| Compound | Space group | System | Method | Computed VBM–CBM gap [eV] | measured |
|---|---|---|---|---|---|
| PbSb2O6 | P-31m | at 12 GPa | HSE06 hybrid DFT | 2.88 | PbSb2O6 (P-31m) at ambient pressure: band gap 3.54 eV (powder, UV-vis diffuse reflectance) |